Simulation summary

Within PET-OMat-S (machine-learned potential), BaPd₂PAs in P4mm, #99 is found to have an elastic constant C44 of 22.94 GPa. Within SevenNet-0 (machine-learned potential), Zn₆S₄SeTe in P3m1, #156 is found to have an elastic constant C44 of 19.99 GPa, a Poisson's ratio (Hill average) of 0.336, a longitudinal speed of sound in a polycrystal of 4.542 km/s, a transverse speed of sound in a polycrystal of 2.259 km/s and an elastic Debye temperature of 268.4 K. Within PET-MAD-S 1.6 (machine-learned potential), MoSiC₂ in R3m, #160 is found to have an elastic constant C44 of 83.31 GPa. Within SevenNet-l3i5 (machine-learned potential), ordered ZnS₀.₅Se₀.₅ in P4/mmm, #123 is found to have an elastic constant C44 of 40.90 GPa. ordered Sc₀.₇₅In₀.₂₅N in R-3m, #166 was studied in PET-OMat-S (machine-learned potential), where its elastic constant C44 equals 98.61 GPa. HfGe in Fm-3m, #225 was studied in DFT-PBEsol, where its elastic constant C44 equals 23.35 GPa, its Poisson's ratio (Hill average) equals 0.322, its longitudinal speed of sound in a polycrystal equals 4.251 km/s, its transverse speed of sound in a polycrystal equals 2.178 km/s and its elastic Debye temperature equals 270.0 K. ordered Sc₀.₅Al₀.₅N in P-4m2, #115 was studied in PET-MAD-S 1.6 (machine-learned potential), where its elastic constant C44 equals 87.29 GPa, its Poisson's ratio (Hill average) equals 0.320, its longitudinal speed of sound in a polycrystal equals 8.771 km/s, its transverse speed of sound in a polycrystal equals 4.514 km/s and its elastic Debye temperature equals 650.9 K. GaAl2PAs2 in I-4m2 was studied in GFN1-xTB (tight binding), where its elastic constant C44 equals 42.31 GPa. Within PET-OMat-S (machine-learned potential), SnPb₂SeTe₂ in P-3m1, #164 is found to have an elastic constant C44 of 34.20 GPa, a Poisson's ratio (Hill average) of 0.290, a longitudinal speed of sound in a polycrystal of 3.041 km/s, a transverse speed of sound in a polycrystal of 1.655 km/s and an elastic Debye temperature of 171.7 K. Within PET-MAD-S 1.6 (machine-learned potential), Al2AsSb in P3m1 is found to have an elastic constant C44 of 26.92 GPa, a Poisson's ratio (Hill average) of 0.268, a Vickers hardness (empirical estimate) of 4.851 GPa, a longitudinal speed of sound in a polycrystal of 5.052 km/s, a transverse speed of sound in a polycrystal of 2.844 km/s and an elastic Debye temperature of 317.2 K. In₄Sb₃Bi in P-4m2, #115 was studied in DFT-PBE (remark: doubtful), where its elastic constant C44 equals 13.75 GPa, its Poisson's ratio (Hill average) equals 0.334, its longitudinal speed of sound in a polycrystal equals 3.017 km/s, its transverse speed of sound in a polycrystal equals 1.505 km/s and its elastic Debye temperature equals 150.2 K. ScMn₅Sn₂C₂ in I4/mmm, #139 was studied in MACE-MPA-0 (machine-learned potential), where its elastic constant C44 equals 50.72 GPa. Hf₄Zr₃N₇ in R-3m, #166 was studied in MACE-MPA-0 (machine-learned potential), where its elastic constant C44 equals 149.4 GPa, its Poisson's ratio (Hill average) equals 0.291, its longitudinal speed of sound in a polycrystal equals 6.347 km/s, its transverse speed of sound in a polycrystal equals 3.447 km/s and its elastic Debye temperature equals 501.3 K. Within PET-OMat-S (machine-learned potential), ordered Ba₀.₅Sr₀.₅WO₃ in P4/mmm, #123 is found to have an elastic constant C44 of 49.09 GPa. Experiment gives Si (Fd-3m) a microindentation hardness of 1100 kgf/mm² (293 K, as cast) and a longitudinal speed of sound of 8.929 km/s (298 K, quasi-isotropic). Experiment gives Si (cubic, Fd-3m) a Poisson's ratio of 0.28 and a transverse speed of sound of 5.344 km/s (0 K). Experiment gives Si (diamond, Fd-3m) a Debye temperature of 650 K. Within Tersoff (force field), 4H-elemental silicon is found to have an elastic constant C44 of 45.39 GPa, a Poisson's ratio (Hill average) of 0.275, a Vickers hardness (empirical estimate) of 7.832 GPa, a longitudinal speed of sound in a polycrystal of 8.469 km/s, a transverse speed of sound in a polycrystal of 4.720 km/s and an elastic Debye temperature of 576.1 K. Within PET-MAD-S 1.6 (machine-learned potential), AuBiSn₂ in P-3m1, #164 is found to have an elastic constant C44 of 20.60 GPa, a Poisson's ratio (Hill average) of 0.373, a longitudinal speed of sound in a polycrystal of 3.039 km/s, a transverse speed of sound in a polycrystal of 1.369 km/s and an elastic Debye temperature of 152.3 K. ordered Hf₀.₅Zr₁.₅NbN₃ in P3m1, #156 was studied in PET-OMat-S (machine-learned potential), where its elastic constant C44 equals 167.9 GPa. As measured, unstrained NbN (Fm-3m) has a C44 of 117 GPa (295 K, neutron scattering), a Poisson's ratio of 0.26 (sound velocity) and a Debye temperature of 363 K (calorimetric, heat capacity). As measured, unstrained NbN (hexagonal epsilon-NbN, P63/mmc) has a longitudinal speed of sound of 8.77 km/s (ceramic, 300 K, ultrasonic interferometry) and a transverse speed of sound of 4.91 km/s (ceramic, 300 K, ultrasonic interferometry). cubic niobium mononitride (using the ZrN cell parameters) was studied in DFT-PBE, where its elastic constant C44 equals 67.17 GPa, its Poisson's ratio (Hill average) equals 0.285, its longitudinal speed of sound in a polycrystal equals 6.353 km/s, its transverse speed of sound in a polycrystal equals 3.482 km/s and its elastic Debye temperature equals 503.2 K. Ag₃BSe₃ in R-3c, #167 was studied in SevenNet-0 (machine-learned potential) (remark: doubtful: it relaxed to a cell whose proportions differ from the given one's by over 8%), where its elastic constant C44 equals 12.63 GPa, its Poisson's ratio (Hill average) equals 0.387, its longitudinal speed of sound in a polycrystal equals 3.007 km/s, its transverse speed of sound in a polycrystal equals 1.290 km/s and its elastic Debye temperature equals 149.4 K. Within GFN1-xTB (tight binding), InGa₄AlP₆ in P3m1, #156 is found to have an elastic constant C44 of 30.04 GPa, a Poisson's ratio (Hill average) of 0.281, a Vickers hardness (empirical estimate) of 5.497 GPa, a longitudinal speed of sound in a polycrystal of 5.697 km/s, a transverse speed of sound in a polycrystal of 3.142 km/s and an elastic Debye temperature of 367.9 K. YSc2N3 in P-3m1 was studied in DFT-PBE (remark: doubtful), where its elastic constant C44 equals 133.1 GPa, its Poisson's ratio (Hill average) equals 0.200, its longitudinal speed of sound in a polycrystal equals 8.629 km/s, its transverse speed of sound in a polycrystal equals 5.283 km/s and its elastic Debye temperature equals 746.5 K. MoRu₂Al in Fm-3m, #225 was studied in DFT (LDA), where its elastic constant C44 equals 121.3 GPa, its Poisson's ratio (Hill average) equals 0.339, its longitudinal speed of sound in a polycrystal equals 6.450 km/s, its transverse speed of sound in a polycrystal equals 3.180 km/s and its elastic Debye temperature equals 445.3 K. Within PET-OMAD-S+D3(BJ) (machine-learned potential), ordered GaP₀.₅As₀.₅ in P3m1, #156 (using the In₂PAs cell parameters) is found to have an elastic constant C44 of 28.63 GPa, a Poisson's ratio (Hill average) of 0.023, a longitudinal speed of sound in a polycrystal of 4.067 km/s, a transverse speed of sound in a polycrystal of 2.842 km/s and an elastic Debye temperature of 310.2 K. ScInAl2O6 in R3 was studied in MACE-MPA-0 (machine-learned potential), where its elastic constant C44 equals 86.52 GPa, its Poisson's ratio (Hill average) equals 0.294, its longitudinal speed of sound in a polycrystal equals 7.973 km/s, its transverse speed of sound in a polycrystal equals 4.306 km/s and its elastic Debye temperature equals 652.4 K. Within SevenNet-l3i5+D3(BJ) (machine-learned potential), Zn₂HfSnO₆ in R3, #146 is found to have an elastic constant C44 of 69.04 GPa, a Poisson's ratio (Hill average) of 0.319, a longitudinal speed of sound in a polycrystal of 5.968 km/s, a transverse speed of sound in a polycrystal of 3.078 km/s and an elastic Debye temperature of 453.1 K. Within PET-OMat-S (machine-learned potential), Mg₆S₄SeTe in P3m1, #156 is found to have an elastic constant C44 of 14.01 GPa. calcite-type aluminium orthoborate was studied in MACE-MPA-0 (machine-learned potential), where its elastic constant C44 equals 94.83 GPa, its Poisson's ratio (Hill average) equals 0.252, its longitudinal speed of sound in a polycrystal equals 10.58 km/s, its transverse speed of sound in a polycrystal equals 6.093 km/s and its elastic Debye temperature equals 996.9 K. Experimentally, RuAl (Pm-3m) has a Poisson's ratio of 0.28 (polycrystal, experimental column of Table 8). CsCl-type ruthenium monoaluminide was studied in DFT-PBEsol, where its elastic constant C44 equals 137.3 GPa, its Poisson's ratio (Hill average) equals 0.277, its longitudinal speed of sound in a polycrystal equals 6.808 km/s, its transverse speed of sound in a polycrystal equals 3.783 km/s and its elastic Debye temperature equals 531.1 K. RuRhAl₂ in Fm-3m, #225 (using the RuCoAl₂ cell parameters) was studied in DFT-PBEsol, where its elastic constant C44 equals 155.6 GPa, its Poisson's ratio (Hill average) equals 0.271, its longitudinal speed of sound in a polycrystal equals 7.533 km/s, its transverse speed of sound in a polycrystal equals 4.221 km/s and its elastic Debye temperature equals 606.4 K. In3AlAs4 in P3m1 was studied in DFT-PBEsol, where its elastic constant C44 equals 22.57 GPa, its Poisson's ratio (Hill average) equals 0.292, its Vickers hardness (empirical estimate) equals 4.156 GPa, its longitudinal speed of sound in a polycrystal equals 4.251 km/s, its transverse speed of sound in a polycrystal equals 2.302 km/s and its elastic Debye temperature equals 255.5 K. Within PET-OMat-S (machine-learned potential), HfFe₆Si₆ in P6/mmm, #191 (remark: not the ground state) is found to have an elastic constant C44 of 104.3 GPa, a Poisson's ratio (Hill average) of 0.290, a longitudinal speed of sound in a polycrystal of 6.447 km/s, a transverse speed of sound in a polycrystal of 3.508 km/s and an elastic Debye temperature of 505.1 K. Within MACE-MPA-0 (machine-learned potential), NbGeC₂ in P3m1, #156 is found to have an elastic constant C44 of 22.39 GPa.